Calculated properties

We ran DFT (r2SCAN) on Ba2TiSnO6 (P4/mmm) (uniaxial [001] strain of +1.5%) and found that its cell length a is 4.059 Å, its c is 8.236 Å, its D_calc is 6.574 g/cm^3, its mean nearest-neighbor separation is 2.179 Å, its shortest Sn–neighbor distance in the first coordination shell is 2.030 Å and its longest Sn–neighbour distance in the first coordination sphere is 2.135 Å.
When CoRhCl6 (R-3) is calculated with DFT (r2SCAN), the cell length a is 5.939 Å, the c is 15.90 Å, the D_calc is 3.840 g/cm^3, the mean nearest-neighbor separation is 2.345 Å, the shortest Co–neighbor distance in the first coordination shell is 2.392 Å and the longest Co–neighbour distance in the first coordination sphere is 2.392 Å.
We ran DFT (PBEsol) on MnCo3 (P63/mmc) ((0001) plane strained biaxially by +2%) and found that its cell length a is 4.961 Å, its c is 3.851 Å, its D_calc is 9.376 g/cm^3, its mean nearest-neighbor separation is 2.395 Å, its shortest Mn–neighbor distance in the first coordination shell is 2.395 Å and its longest Mn–neighbour distance in the first coordination sphere is 2.481 Å.
When Mg2GeSe4 (Fd-3m) is calculated with DFT (r2SCAN), the cell length a is 10.88 Å, the D_calc is 4.509 g/cm^3, the mean nearest-neighbor separation is 2.490 Å, the shortest Mg–neighbor distance in the first coordination shell is 2.688 Å and the longest Mg–neighbour distance in the first coordination sphere is 2.688 Å.
When Rb2Sn2O3 (R-3m) is calculated with DFT (PBEsol), the cell length a is 6.114 Å, the c is 14.87 Å, the D_calc is 4.723 g/cm^3, the mean nearest-neighbor separation is 2.340 Å, the shortest O–neighbor distance in the first coordination shell is 2.056 Å and the longest O–neighbour distance in the first coordination sphere is 2.056 Å. When it is measured, a = 6.086, c = 15.101 Å (diffraction).
When MnFe5PtCo (Amm2) (at p = 7.5 GPa) is calculated with DFT (PBEsol), the cell length a is 2.809 Å, the lattice constant b is 8.060 Å, the c is 8.054 Å, the D_calc is 10.71 g/cm^3, the mean nearest-neighbor separation is 2.412 Å and the shortest Mn–neighbor distance in the first coordination shell is 2.388 Å.
We ran r2SCAN+D3(BJ) on niobium oxytriiodide (C2) and found that its cell length a is 14.67 Å, its lattice constant b is 3.936 Å, its c is 12.65 Å, its D_calc is 5.145 g/cm^3, its mean nearest-neighbor separation is 2.369 Å and its ∠(a, c) of the conventional cell is 120.1 degrees. Experiment gives it a = 14.624, b = 3.991, c = 12.602 Å (X-ray diffraction, on the paper's own axes).
We ran DFT (r2SCAN) on ScSiGeTaO8 (I-4m2) and found that its cell length a is 6.557 Å, its c is 6.053 Å, its D_calc is 5.802 g/cm^3, its mean nearest-neighbor separation is 1.747 Å, its shortest Ge–neighbor distance in the first coordination shell is 1.733 Å and its longest Ge–neighbour distance in the first coordination sphere is 1.733 Å.
We ran DFT (r2SCAN) on D03 triiron silicide and found that its cell length a is 5.626 Å, its D_calc is 7.295 g/cm^3 and its mean nearest-neighbor separation is 2.436 Å. Experimentally, it has a = 5.65 Å (cubic AlFe3-type, powder, 300 K, X-ray diffraction) and a density of 7.23 g/cm³ (cubic).
When Ta2MoO8 (Cmm2) is calculated with DFT (r2SCAN), the cell length a is 3.792 Å, the lattice constant b is 20.65 Å, the c is 3.895 Å, the D_calc is 6.380 g/cm^3, the mean nearest-neighbor separation is 1.879 Å and the shortest O–neighbor distance in the first coordination shell is 1.716 Å.
When tetragonal yttrium niobate (I41/a) (at p = 3 GPa) is calculated with DFT (r2SCAN), the cell length a is 5.170 Å, the c is 10.88 Å, the D_calc is 5.617 g/cm^3, the mean nearest-neighbor separation is 1.947 Å, the shortest O–neighbor distance in the first coordination shell is 1.872 Å and the longest O–neighbour distance in the first coordination sphere is 1.872 Å. As measured, YNbO4 (fergusonite, tetragonal, I41/a) at ambient pressure has a density of 5.7 g/cm³ (natural mineral). As measured, YNbO4 (fergusonite-(Y), scheelite type, I41/a) at ambient pressure has a = 5.16, c = 10.89 Å.
When Pd2TeSeS2 (P21) is calculated with DFT (PBEsol), the cell length a is 5.628 Å, the lattice constant b is 7.951 Å, the c is 5.808 Å, the D_calc is 6.179 g/cm^3 and the mean nearest-neighbor separation is 2.332 Å.
We ran r2SCAN+D3(BJ) on C10H12Cl2AgN4O2 (P-1) and found that its cell length a is 3.781 Å, its lattice constant b is 7.408 Å, its c is 11.54 Å, its D_calc is 2.069 g/cm^3, its mean nearest-neighbor separation is 1.271 Å and its shortest N–neighbor distance in the first coordination shell is 1.321 Å.
When Ti4Co2AgIn4 (P2/m) (+2.4% biaxial strain in the (001) plane) is calculated with DFT (r2SCAN), the cell length a is 7.411 Å, the lattice constant b is 3.155 Å, the c is 8.526 Å, the D_calc is 7.313 g/cm^3, the mean nearest-neighbor separation is 2.579 Å and the shortest Ti–neighbor distance in the first coordination shell is 2.392 Å.
We ran DFT (r2SCAN) on MgZr2Pt9 (P4/mmm) and found that its cell length a is 4.001 Å, its c is 11.91 Å, its D_calc is 17.10 g/cm^3, its mean nearest-neighbor separation is 2.803 Å, its shortest Zr–neighbor distance in the first coordination shell is 2.789 Å and its longest Zr–neighbour distance in the first coordination sphere is 2.870 Å.
When Ba3Zn2Sn4 (C2/m) ((001) plane strained biaxially by -1%) is calculated with DFT (r2SCAN), the cell length a is 12.99 Å, the lattice constant b is 4.673 Å, the c is 9.653 Å, the D_calc is 5.799 g/cm^3, the mean nearest-neighbor separation is 2.955 Å and the shortest Sn–neighbor distance in the first coordination shell is 2.622 Å.